Simulation summary

crystal  symmetry  system  theory  remark  result  lab value
Cd5S3SeTe  Imm2  -  DFT-PBEsol  -  K_0 55 GPa  -
AsFe4P3Te4  No. 1  -  MACE-MPA-0 (machine-learned potential)  -  K_0 67 GPa  -
Ag2BGaS4  No. 82  -  PET-OMAD-S (machine-learned potential)  -  shear modulus (VRH average) 22.10 GPa; Young's modulus E in the Hill approximation 60.84 GPa; c11 111.9 GPa; c12 73.12 GPa; c13 69.75 GPa; c33 95.00 GPa  -
NOV  No. 14  -  DFT-r2SCAN  -  harmonic mean of the directional hole effective masses 0.796 mₑ  -
Rb5TlC2O6F2  Pm  -  DFT-HSE06  -  calculated E_g 5.16 eV  -
P2Ru3Ti2  No. 160  -  DFT-r2SCAN  -  volume per atom 14.1 Å³ per atom  -
AlRh2Zn  No. 123  -  DFT-HSE06  -  E_f -1.02 eV per atom  -
Lu2N  No. 164  -  optB88-vdW  doubtful: the cell isn't fully relaxed  volume per atom 18.7 Å³ per atom  -
Y2Rh3Ge  R-3m  -  r²SCAN+SOC  -  volume per atom 17.7 Å³ per atom  -
B2Mn3Pt  No. 42  -  r²SCAN+rVV10  -  volume per atom 10.7 Å³ per atom  -
alpha-oxygen (O)  -  -  rVV10  doubtful  volume per atom 17.3 Å³ per atom  -
GeHfZr  No. 129  -  DFT-r2SCAN  -  phonon-limited basal-plane resistivity at 300 K 32.66 micro-ohm cm; phonon resistivity ρ_ph parallel to c at T = 300 K 54.92 micro-ohm cm; λ 0.505; mean free path of electrons at 300 K 4.449 nm  -
Co3Mo  No. 139  -  DFT (LDA)  -  density of states within about 0.2 eV of the Fermi energy 1.156 states/eV per atom; mean carrier speed at the Fermi energy 2.250 10⁵ m/s; DOS spin polarization near E_F -10.00 %; maximum spin magnetic moment on a single atom 0.740 Bohr magnetons  -
Rb6Cl2I3Br  C2  -  DFT-PBEsol  -  harmonic mean of the directional hole effective masses 1.353 mₑ; shear modulus (VRH average) 6.32 GPa; Young's modulus E in the Hill approximation 16.24 GPa; frequency of the highest optical mode at Γ in the computed cell 117.3 1/cm; energy relative to the composition-weighted average of Rb3ClBr2 and Rb3ClI2 in their Immm forms 3.127 meV atom⁻¹; Voigt-Reuss-Hill Poisson ratio ν_VRH 0.285  -
LaNbO4  P2/c  -  DFT-PBEsol  -  static k value 18.2  LaNbO4 (C2/c): static permittivity = 20 (ceramic, at microwave frequency)
BeZn4Se3Te2  Imm2  -  DFT-r2SCAN  -  lattice parameter a 4.065 Å; unit cell dimension b 4.075 Å; unit-cell parameter c 28.75 Å; calculated density 5.318 g/cc; mean nearest-neighbor separation 2.467 Å  -
AgGaHf  No. 187  fixed HfAgSi cell  mBEEF  -  density of states within about 0.2 eV of the Fermi energy 0.451 states/eV per atom; mean carrier speed at the Fermi energy 5.450 10⁵ m/s  -
GeSiC2  P-6m2  +1% uniaxial strain along [11-20], other dimensions held  GFN1-xTB (tight binding)  without LO-TO splitting  highest Γ-point phonon frequency 858 1/cm  -
half-Heusler CoSbTi  -  -  DFT-PBEsol  -  lattice parameter a 5.817 Å; calculated density 7.711 g/cc; mean nearest-neighbor separation 2.519 Å; shortest Ti–neighbor distance in the first coordination shell 2.519 Å; longest Ti–neighbour distance in the first coordination sphere 2.519 Å  a = 5.883 Å (C1b half-Heusler, X-ray powder diffraction)
Mg5Se2Te4Zn  No. 156  -  vdW-DF-C09  -  electron effective mass 0.16 mₑ  -
MgTi2Mo  P4/mmm  -  DFT-r2SCAN  -  density of states within about 0.2 eV of the Fermi energy 0.962 states/eV per atom; mean carrier speed at the Fermi energy 2.663 10⁵ m/s; polarization-averaged intraband plasma energy 3.433 eV; ħω_p,ab 3.595 eV; orientation-averaged ρλ product 14.10 10⁻¹⁶ Ω m²; basal-plane ρλ 12.69 10⁻¹⁶ Ω m²  -
C2Ta3Ti  No. 156  -  HISS  -  density of states within about 0.2 eV of the Fermi energy 0.376 states/eV per atom  -
W8AlB3  P422  -  PET-OMat-S (machine-learned potential)  -  Debye temperature Θ_D from the average sound velocity 406.3 K  -
AlN4Sc2Y  No. 166  at 3 GPa  DFT-HSE06  -  lattice parameter a 3.165 Å; unit-cell parameter c 30.86 Å; calculated density 4.873 g/cc; mean nearest-neighbor separation 2.212 Å; shortest Al–neighbor distance in the first coordination shell 2.140 Å; longest Al–neighbour distance in the first coordination sphere 2.140 Å  -